hafnium germanate (HfGeO4) (Cmmm, orthorhombic)
functional: GGA-PBE
theoretical E_g: 1.7 eV

HfPtS2Se2 (Pm, monoclinic)
functional: r2SCAN+D3(BJ)
length of lattice vector a: 5.955 Å
b: 3.653 Å
c-axis length: 6.013 Å
crystal density: 7.561 g/cc
mean distance to the closest neighbouring atom: 2.473 Å
β (conventional cell): 90.41 degrees

LiH (Fm-3m), (110) surface, 14.2 Å film
functional: LDA
theoretical E_g: 2.7 eV

GaSbTi (Fdd2, orthorhombic)
functional: PET-OMat-S (machine-learned potential)
bulk elastic modulus: 90 GPa

Al2AsSb (R3m, rhombohedral), neutral Al on the Sb site, 28-atom supercell, referenced to the pure elements
functional: PW91
remark: doubtful: it includes the strain energy of another functional's geometry
E_form: 2.3 eV

alpha-aluminium sulphide, As dopant on a S site (site 2 of 3), substituted fraction x = 1/18
functional: GGA-PBE
ΔE_sub: 2.6 eV

FePSbSc3Y3 (Pm, monoclinic)
functional: LDA
E_form: -0.7 eV/atom

Cu2LiP2 (I4/mmm, tetragonal), neutral Cu on the Li site, 25-atom supercell, referenced to the pure elements
functional: GGA-PBE
E_form: 1.9 eV

AuCu2Sn3 (Cm, monoclinic)
functional: PET-OMat-S (machine-learned potential)
Hill shear modulus: 25.83 GPa
Hill Young's modulus E_H: 69.22 GPa
isotropic Poisson ratio (VRH): 0.340

Cu3Sn (P63/mmc, hexagonal), Zn dopant on a Sn site, substituted fraction x = 1/6
functional: r²SCAN
length of lattice vector a: 5.442 Å
c-axis length: 4.273 Å
⟨d⟩ from the doped site to its 12 NNs: 2.635 Å
ΔV/V (per-atom volumes): -2.427 %

Hf2TiCN2 (Imm2), neutral C-on-N antisite (site 2 of 2), 30-atom cell
functional: GGA-PBE
mean outward displacement of first-shell atoms from the defect site: -0.021 Å
largest atomic shift in the host crystal: 0.046 Å

magnesium dicarbide (MgC2) (I4/mmm, tetragonal), (001) slab, thickness t = 8.4 Å
functional: GGA-PBEsol
VBM depth below vacuum: 6.8 eV

Al2As2BGaSb2 (010) (Cm, monoclinic), thickness t = 10.0 Å
functional: r²SCAN
electron affinity: 4.4 eV

KS2Y (11-20) (R-3m, rhombohedral), thickness t = 8.1 Å
functional: HSE
theoretical E_g: 3.5 eV
experiment: KS2Y (R-3m): optical gap = 4.01 eV (at room temperature, from photoluminescence excitation spectra, on an Eu-doped single crystal)

Al2Ge2O7 (001) (C2/c, monoclinic), thickness t = 4.6 Å
functional: SevenNet-0 (machine-learned potential)
surface energy: 1.3 J m⁻²

HgS2Zn (P-4m2, tetragonal)
functional: PET-OMat-S (machine-learned potential)
average volume per atom: 23 Å3/atom

B2InN3 (R-3c, rhombohedral)
functional: HSE06@PBE
theoretical E_g: 3.2 eV

Mo2SeTe3 (Pmm2, orthorhombic), Sb dopant on a Te site (site 1 of 3), substituted fraction x = 1/12
functional: rev-vdW-DF2
remark: doubtful
b: 13.81 Å

cadmium hafnate (CdHfO3) (C2/m, monoclinic), (001) slab, thickness t = 14.1 Å
functional: GGA-PBE
VBM depth below vacuum: 6.2 eV

Al5Zn2 (C2/m, monoclinic), neutral Al vacancy (next to 10 Al and 2 Zn), 35 atoms/cell
functional: LDA
N(E) within ~0.4 eV of E_F: 0.381 states/eV per atom

Hf3S7SeZr (P1, triclinic)
functional: MS2
theoretical width of the largest electronic gap close to E_F: 0.859 eV
theoretical HOMO-LUMO gap: 0.859 eV

Ir2Pd3 (001) (Immm, orthorhombic), thickness t = 13.6 Å
functional: vdW-DF-cx
theoretical E_g: 0.0 eV

cubic gallium(III) phosphide (110), thickness t = 9.6 Å
functional: GGA-PBEsol
VBM depth below vacuum: 5.3 eV
experiment: ionisation energy = 5.95 eV ((110) face)

BiGa2InSb2 (P3m1, trigonal)
functional: GGA-PBE
remark: doubtful
N(E) within ~0.2 eV of E_F: 0.033 states/eV per atom

Zn2InAl3O8 (Cm)
functional: GGA-PBE
E_form: -2.2 eV/atom

zirconium titanate (ZrTiO4) (I-4m2, tetragonal), neutral O vacancy (next to 2 Ti and 1 Zr), +1.6% biaxial (001) strain, 30-atom supercell, elemental reference states
functional: GGA-PBE
E_form: 4.9 eV

Hg3S5SeZn3 (P3m1, trigonal), In dopant on a Zn site (site 3 of 3), substituted fraction x = 1/9
functional: GGA-PBE
remark: doubtful: it includes the strain energy of another functional's geometry
ΔE_sub: 0.9 eV

Pt4NiSi5 (P3m1), Pd substituting for Pt (site 2 of 4), 1 in 12
functional: LAK
remark: doubtful: it includes the strain energy of another functional's geometry
ΔE_sub: 0.8 eV

rock-salt titanium mononitride (001) (Fm-3m, cubic), thickness t = 6.4 Å
functional: MEAM (force field)
surface energy: 1.8 J m⁻²

Ga4Ru3 (001) (C2/m, monoclinic), thickness t = 9.6 Å
functional: GGA-PBE
N(E) within ~0.2 eV of E_F: 0.883 states/eV per atom

rutile-type zirconium oxide (100), thickness t = 9.7 Å
functional: GGA-PBEsol
VBM depth below vacuum: 7.6 eV

niobium mononitride (NbN), film with its surfaces parallel to the (11-20) planes, around 8 angstroms thick, outermost niobium swapped out for hafnium
functional: GGA-PBEsol
WF: 3.9 eV